We ran DFT (LDA) on K4SeSO6 (P3m1) and found that its V/N is 17.0 Å³/atom.
When gamma-TeO2 (P2_12_12_1) is calculated with MACE-MPA-0 (machine-learned potential), the V/N is 17.0 Å³/atom. In experiments on it, the volume is 15.23 Å³/atom (diffraction).
When LaPdSi (P-6m2) is calculated with LAK, the V/N is 23.4 Å³/atom.
We ran DFT-PBEsol on CaMg2NSb (P4/mmm) and found that its V/N is 18.3 Å³/atom.